Q: What does r²SCAN give for LiAuSn2 [P-3m1] (under uniaxial strain of -1% in the [0001] direction)?
A: The a-axis length is 4.389 Å, the c is 5.389 Å, the crystallographic density Dx is 8.151 g/cc, the avg. NN distance rNN is 2.744 Å, the distance from lithium to the closest atom in its first coordination shell is 2.694 Å and the distance from Li to its farthest first-shell neighbor is 2.954 Å.

Q: What does PBE+U give for Cu5FeO4 [Aea2]?
A: The a-axis length is 4.695 Å, the b-axis lattice constant is 10.49 Å and the c is 10.35 Å.

Task: estimate the r²SCAN result for Sn3C2Ge [P63mc].
Answer: a-axis length 3.784 Å, c 19.19 Å, crystallographic density Dx 6.317 g/cc, avg. NN distance rNN 2.270 Å, distance from tin to the closest atom in its first coordination shell 2.199 Å and distance from Sn to its farthest first-shell neighbor 2.281 Å

Q: What does GGA-PBEsol give for MnZnSe2 [C2/m] (-2% (001) biaxial strain)?
A: The a-axis length is 6.428 Å, the b-axis lattice constant is 3.687 Å, the c is 6.153 Å, the crystallographic density Dx is 6.337 g/cc, the avg. NN distance rNN is 2.625 Å and the distance from zinc to the closest atom in its first coordination shell is 2.622 Å.
In experiments on unstrained Zn0.5Mn0.5Se (alloy, wurtzite, P63mc), the density is 4.7869 g/cm³ (X-ray density, X-ray diffraction).

Q: What does GGA-PBE give for NbAlB4 [Pmmm]?
A: The a-axis length is 3.043 Å, the b-axis lattice constant is 3.310 Å, the c is 5.283 Å, the crystallographic density Dx is 5.089 g/cc, the avg. NN distance rNN is 1.962 Å and the distance from boron to the closest atom in its first coordination shell is 1.716 Å.

Q: What does PBE+U give for Sr2SbCoO5 [Ima2]?
A: The a-axis length is 15.40 Å, the b-axis lattice constant is 6.114 Å and the c is 5.877 Å.

Q: What does DFT-LDA give for silver copper sulfide [Cmcm]?
A: The a-axis length is 3.837 Å, the b-axis lattice constant is 6.721 Å, the c is 7.894 Å, the crystallographic density Dx is 6.638 g/cc and the avg. NN distance rNN is 2.282 Å.
In the lab, AgCuS (Cmcm) shows a = 4.06, b = 6.66, c = 7.99 Å (diffraction, on the paper's own axes) and a density of 6.26 g/cm³ (stromeyerite, from X-ray cell).

Task: estimate the GGA-PBEsol result for rock-salt niobium carbide (at 1.5 GPa).
Answer: a-axis length 4.440 Å, crystallographic density Dx 7.959 g/cc, avg. NN distance rNN 2.220 Å, distance from niobium to the closest atom in its first coordination shell 2.220 Å, distance from Nb to its farthest first-shell neighbor 2.220 Å and volumetric change -0.463 %
In experiments on NbC (B1 (NaCl), Fm-3m) at ambient pressure, the density is 7.79 g/cm³. In experiments on NbC (fcc, Fm-3m) at ambient pressure, a = 4.5 Å.

Task: estimate the PBE+U result for K2GdCdSb2 [Pmc21].
Answer: a-axis length 4.979 Å, b-axis lattice constant 10.03 Å and c 7.746 Å

Q: What does GGA-PBE give for TaWN2 [Pmm2] (+2% biaxial strain in the (010) plane)?
A: The a-axis length is 2.951 Å, the b-axis lattice constant is 2.886 Å, the c is 5.142 Å, the crystallographic density Dx is 14.89 g/cc, the avg. NN distance rNN is 2.233 Å and the distance from tantalum to the closest atom in its first coordination shell is 2.238 Å.

Q: What does DFT-LDA give for CuFeV4O12 [P-1] (under uniaxial strain of +0.5% in the [100] direction)?
A: The a-axis length is 5.052 Å, the b-axis lattice constant is 6.649 Å, the c is 7.011 Å, the crystallographic density Dx is 3.962 g/cc, the avg. NN distance rNN is 1.720 Å and the distance from oxygen to the closest atom in its first coordination shell is 1.638 Å.

Task: estimate the GGA-PBE result for Ba2CuTlO5 [P4/mmm] (+1% (001) biaxial strain).
Answer: a-axis length 3.878 Å, c 9.696 Å, crystallographic density Dx 7.089 g/cc, avg. NN distance rNN 2.248 Å, distance from barium to the closest atom in its first coordination shell 2.729 Å and distance from Ba to its farthest first-shell neighbor 2.872 Å
In the lab, unstrained Ba2CuTlO5 (1021, tetragonal, P4/mmm) shows a = 3.869, c = 9.694 Å (ceramic, 298 K, powder x-ray diffraction).

Q: What does GGA-PBEsol give for La2NiVO6 [P4/mmm]?
A: The a-axis length is 3.821 Å, the c is 7.719 Å, the crystallographic density Dx is 7.125 g/cc and the avg. NN distance rNN is 2.055 Å.

Q: What does GGA-PBEsol give for Fe2PtNi [Pmmm] (under uniaxial strain of +1.2% in the [010] direction)?
A: The a-axis length is 2.601 Å, the b-axis lattice constant is 3.660 Å, the c is 5.126 Å, the crystallographic density Dx is 12.44 g/cc, the avg. NN distance rNN is 2.481 Å and the distance from platinum to the closest atom in its first coordination shell is 2.563 Å.

Q: What does PBE+U give for Sr2Mn2O5 [Pbam]?
A: The a-axis length is 5.623 Å, the b-axis lattice constant is 11.01 Å and the c is 3.853 Å.
Measurements on it find a = 5.523, b = 10.761, c = 3.811 Å (diffraction, on the paper's own axes).

Task: estimate the GGA-PBE result for rutile iron(II) fluoride [P42/mnm] (under uniaxial strain of -0.5% in the [001] direction).
Answer: a-axis length 4.735 Å, c 3.332 Å, crystallographic density Dx 4.172 g/cc, avg. NN distance rNN 1.998 Å, distance from iron to the closest atom in its first coordination shell 1.998 Å and distance from Fe to its farthest first-shell neighbor 2.144 Å
Measurements on unstrained FeF2 (rutile, P42/mnm) find a = 4.7, c = 3.3 Å and a density of 4.28 g/cm³.

Q: What does GGA-PBE give for orthorhombic barium titanate (under uniaxial strain of +2% in the [010] direction)?
A: The a-axis length is 3.945 Å, the b-axis lattice constant is 5.924 Å, the c is 5.900 Å, the crystallographic density Dx is 5.617 g/cc, the avg. NN distance rNN is 2.059 Å and the distance from barium to the closest atom in its first coordination shell is 2.777 Å.
Experiment gives BaTiO3 (Amm2) a = 3.99, b = 5.669, c = 5.682 Å (diffraction, on the paper's own axes). Experiment gives unstrained BaTiO3 (P4mm) a density of 5.9 g/cm³ (single crystal, given as specific gravity).

Task: estimate the GGA-PBE result for Ba4HfZrTi2O12 [Amm2] (+1% (100) biaxial strain).
Answer: a-axis length 8.115 Å, b-axis lattice constant 8.347 Å, c 8.500 Å, crystallographic density Dx 6.383 g/cc, avg. NN distance rNN 2.153 Å and distance from zirconium to the closest atom in its first coordination shell 2.092 Å

Task: estimate the r²SCAN result for TaNb3O8 [Pmmm] (+1% (001) biaxial strain).
Answer: a-axis length 2.927 Å, b-axis lattice constant 7.051 Å, c 6.961 Å, crystallographic density Dx 6.792 g/cc, avg. NN distance rNN 2.021 Å and distance from tantalum to the closest atom in its first coordination shell 1.989 Å

Task: estimate the r²SCAN result for Na2H3CO4F [P21/m] (-1% (010) biaxial strain).
Answer: a-axis length 4.969 Å, b-axis lattice constant 6.231 Å, c 7.034 Å, crystallographic density Dx 2.294 g/cc, avg. NN distance rNN 1.356 Å and distance from sodium to the closest atom in its first coordination shell 2.318 Å

Q: What does r²SCAN give for HfTi3N2 [Pmn21] (-2.4% (001) biaxial strain)?
A: The a-axis length is 3.010 Å, the b-axis lattice constant is 9.832 Å, the c is 5.180 Å, the crystallographic density Dx is 7.583 g/cc, the avg. NN distance rNN is 2.082 Å and the distance from titanium to the closest atom in its first coordination shell is 2.058 Å.

Q: What does r²SCAN give for PtAgCuAl [Pmmm] (under uniaxial strain of -1% in the [010] direction)?
A: The a-axis length is 3.605 Å, the b-axis lattice constant is 3.849 Å, the c is 4.152 Å, the crystallographic density Dx is 11.34 g/cc, the avg. NN distance rNN is 2.637 Å and the distance from copper to the closest atom in its first coordination shell is 2.637 Å.

Task: estimate the GGA-PBE result for InGaAlP3 [Imm2].
Answer: a-axis length 3.990 Å, b-axis lattice constant 3.996 Å, c 17.00 Å, crystallographic density Dx 3.730 g/cc, avg. NN distance rNN 2.422 Å and distance from aluminum to the closest atom in its first coordination shell 2.391 Å

Task: estimate the PBE+D3(BJ) result for VSnSe4 [P2/m] (+2.4% uniaxial strain along [001]).
Answer: a-axis length 5.635 Å, b-axis lattice constant 3.529 Å, c 6.806 Å, crystallographic density Dx 5.963 g/cc, avg. NN distance rNN 2.541 Å and distance from vanadium to the closest atom in its first coordination shell 2.488 Å